Calculated properties

| Crystal | Space group | System | Functional | Result | observed |
|---|---|---|---|---|---|
| MnSn<sub>6</sub> | Cmcm, #63 | at 3 GPa | r2SCAN | maximum first-shell bond length around manganese 3.270 Å; relative volume variation -5.137 % | - |
| BaZrF<sub>6</sub> | Fm-3m, #225 | -2.25% biaxial strain parallel to (110) | HSE06 | V/N 23.9 Å^3/atom | unstrained BaZrF6 (Cmme): volume = 15.02 Å³/atom (293 K, diffraction) |
| PdPtSn<sub>2</sub>S<sub>6</sub> | Cm, #8 | - | SCAN0 | theoretical energy gap 2.82 eV | - |
| Co<sub>2</sub>Pt | C2/m, #12 | collinear uudd ordering | PBEsol | average nearest-neighbor distance 2.468 Å | - |